DFT results

compound, space group, functional, remark, result, measured
ordered NiSe0.5S2.5, P21, GGA-PBE, -, calculated electronic band gap 0.66 eV, -
MnHf2O5, Cmcm, GGA-PBE, -, maximum local moment m_max 3.98 Bohr magnetons; μ0M 0.00 T; energy advantage of parallel spin alignment over the best alternative arrangement -20 meV per magnetic atom, -
Al2SiCN2, R3m, an optimally tuned hybrid, -, calculated electronic band gap 3.24 eV, -
Pd2SI2, I41/amd, r²SCAN, -, mean atomic volume 30.6 A^3/atom, -
MgMn6Ge6, Cmmm, r²SCAN, the magnetic order is undecided, maximum local moment m_max 3.21 Bohr magnetons; μ0M 0.00 T; magnitude of the spin polarisation P at the Fermi energy 0.0 %; energy advantage of parallel spin alignment over the best alternative arrangement -1 meV per magnetic atom, "MgMn6Ge6 (P6/mmm): ordered moment = 2.02 μB (for Mn, 1.4 K, neutron powder diffraction), saturation moment per atom = 0.9385 μB (polycrystal, in a saturating field, 5 K, magnetisation at 9 T)"
Li3TaS4, P-43m, G0W0 with the Bethe-Salpeter equation (from r²SCAN), -, lowest direct excitonic transition energy from G₀W₀ and the Bethe–Salpeter equation 3.82 eV; calculated exciton binding energy included in the optical gap 1.98 eV, -
Ta9B4C7, R-3m, r²SCAN, -, formation energy from the elements -0.69 eV/atom, -
MnPoBr6, C2, r²SCAN+U+rVV10, -, density 4.83 g cm⁻³; decomposition energy (negative if stable) -11 meV per atom, -